Crystal  Space group  Case  Method  Remark  Result  observed
FeGaGe  F-43m  -  PBEsol  -  lowest optical phonon frequency at Γ (imaginary shown as negative) 189.2 cm^-1  -
Y4S2TeSeH4  C2/m  constrained to the La4S2TeSeH4 lattice  PBEsol  -  lowest optical phonon frequency at Γ (imaginary shown as negative) 78.73 cm^-1; average high-frequency dielectric constant 8.786; directionally averaged long-wavelength refractive index 2.964  -
AuCOBr  Pmmn  -  LDA  doubtful: it relaxed to a cell whose proportions differ from the given one's by over 8%  lowest optical phonon frequency at Γ (imaginary shown as negative) 30.12 cm^-1  -
SnPb2SSe2  P-3m1  -2% isotropic strain within the (10-10) plane  PET-MAD-S 1.6 (machine-learned potential)  -  lowest optical phonon frequency at Γ (imaginary shown as negative) 28.89 cm^-1  -
RuNi3Nb8  C2/m  -1% isotropic strain within the (001) plane  PET-OMAD-S (machine-learned potential)  -  lowest optical phonon frequency at Γ (imaginary shown as negative) 60.71 cm^-1  -
Sc2ZnO  R3m  -  MACE-MPA-0 (machine-learned potential)  -  lowest optical phonon frequency at Γ (imaginary shown as negative) 105.4 cm^-1  -
TiVSiC3  P3m1  +3.6% shear deformation between [11-20] and [1-100]  PET-OMAD-S (machine-learned potential)  -  lowest optical phonon frequency at Γ (imaginary shown as negative) 113.5 cm^-1  -
Mg4Hg2S3Se3  P3m1  -  SevenNet-0 (machine-learned potential)  -  lowest optical phonon frequency at Γ (imaginary shown as negative) 21.02 cm^-1  -
Zn2MgAl2  I4/mmm  -  PBEsol  -  lowest optical phonon frequency at Γ (imaginary shown as negative) 111.0 cm^-1; ρab (phonon-limited, 300 K) 6.494 μΩ cm; c-axis resistivity due to electron-phonon scattering at 300 K 20.91 μΩ cm; dimensionless electron–phonon coupling λel-ph 0.418; electron mean free path (EMFP) at 300 K 14.01 nm  -
LiGaSeS  I212121  +1.5% biaxial strain in the (001) plane  optB88-vdW  -  lowest optical phonon frequency at Γ (imaginary shown as negative) 93.26 cm^-1  -
tellurium(IV) oxide  C2  -1.5% isotropic strain within the (100) plane  PBEsol  doubtful: it relaxed to a cell whose proportions differ from the given one's by over 8%  lowest optical phonon frequency at Γ (imaginary shown as negative) 109.2 cm^-1; average high-frequency dielectric constant 5.431; directionally averaged long-wavelength refractive index 2.330  unstrained TeO2 (alpha, tetragonal paratellurite, P41212): electronic permittivity 5.38 (single crystal, along c, 300 K, FT-IR reflectance); unstrained TeO2 (phase not stated): refractive index 2.26 (at 633 nm, circularly polarised light)
BaSiN2  I-42d  -  PET-MAD-S 1.6 (machine-learned potential)  -  lowest optical phonon frequency at Γ (imaginary shown as negative) 27.79 cm^-1  -